Calculated properties

Crystal & Symmetry & System & Theory & Remark & Volume per atom [Å^3/atom] & experiment \\
\hline
Pb₇Se₃Te₄ & R3̄m & uniaxial strain ∥ [0001]: +0.8% & GFN1-xTB (tight binding) & - & 28.3 & - \\
1T-PtSe2 & P-3m1 & -0.5% uniaxial strain along [11-20] & rev-vdW-DF2 & - & 20.5 & unstrained PtSe2 (P-3m1): volume = 20.18 Å³/atom (diffraction) \\
AgCu₂PS₄ & I4̄2m & - & WC & - & 18.2 & - \\
CdZnTiSe₄ & I4̄ & - & r²SCAN & - & 26.7 & - \\
Mo₈Cr & I4/mmm & biaxially strained by -1% in the (001) plane & PBEsol & - & 14.7 & - \\
Co₃FePdNi₃ & P4mm & - & r²SCAN & doubtful: the cell isn't fully relaxed & 11.5 & - \\
CuSn₄ & P3₁21 & - & r²SCAN & - & 24.4 & - \\
TlAsP₂S₆ & P2₁ & - & r²SCAN & - & 25.4 & - \\
pyrite-type PbO₂ & - & uniaxial strain ∥ [111]: +1% & PBEsol & - & 12.9 & unstrained PbO2 (P42/mnm): volume = 13.87 Å³/atom (diffraction) \\
Ti3Pd4Si4 & Immm & - & PBEsol & - & 14.7 & - \\
PbZn₂O₃ & Immm & - & r2SCAN+D3(BJ) & - & 12.4 & - \\
ordered Li₀.₅Na₀.₅BiTe₂ & Imma & Imma configuration, 62% heteroatomic pairs & SevenNet-l3i5 (machine-learned potential) & - & 31.4 & - \\
MgSnS₂ & Pmm2 & - & r²SCAN & - & 21.5 & - \\
rhombohedral Bi & R3̄m & biaxially strained by +1% in the (101̄0) plane & PBEsol & - & 34.7 & unstrained Bi (R-3m): volume = 34.99 Å³/atom (4 K, diffraction) \\
Hf₄BP₃ & Pm3̄m & - & vdW-DF3-opt1 & - & 16.7 & - \\
Sn4GeTe5 & I4 & +3% biaxial strain in the (001) plane & PET-OMAD-S (machine-learned potential) & - & 31.8 & - \\
GaBNSb & P3m1 & pressurized to 1.5 GPa & r2SCAN+rVV10 & - & 15.1 & - \\
Li₃ScAs₂ & P3̄m1 & - & PBEsol & - & 15.5 & - \\
CdSnSTe & Pm & - & PBEsol & - & 25.7 & - \\
PbCdS2 & P3m1 & at 2 GPa & PET-MAD-S 1.6 (machine-learned potential) & - & 28.6 & - \\
Ba₂ZnSeO₆ & R3̄m & - & PBEsol & - & 13.1 & - \\
Ti₆Ga₂S & Fm3̄m & - & HSE06 & - & 16.6 & - \\
Sr₂MgH₆ & P3̄m1 & uniaxial strain ∥ [112̄0]: -1% & r²SCAN & - & 12.0 & - \\
SiBr₄ & C2/c & pressurized to 8 GPa & LDA & - & 22.8 & SiBr4 (P21/c) at ambient pressure: volume = 33.91 Å³/atom (147 K, diffraction) \\
ZrTa3Pt2Ge4 & Cm & -0.5% uniaxial strain along [001] & HSE06 & - & 16.7 & - \\
AuAg₃ & Pmm2 & - & r²SCAN & - & 17.4 & - \\
Sr4Sn3O10 & I4/mmm & - & PBEsol & - & 14.0 & - \\
F & Fmmm & pressurized to 2 GPa & LDA & - & 10.0 & - \\
Sr₄CoAg₃ & R3̄m & - & HSE06 & not the ground state & 30.8 & - \\
Ti2PtSe6 & C2/m & - & rVV10 & - & 23.2 & - \\
SrZrSe₃ & Pnma & uniaxial strain ∥ [001]: -1% & r²SCAN & - & 26.2 & - \\
La₅SbBi₄ & I4/m & - & PET-MAD-S 1.6 (machine-learned potential) & - & 36.5 & - \\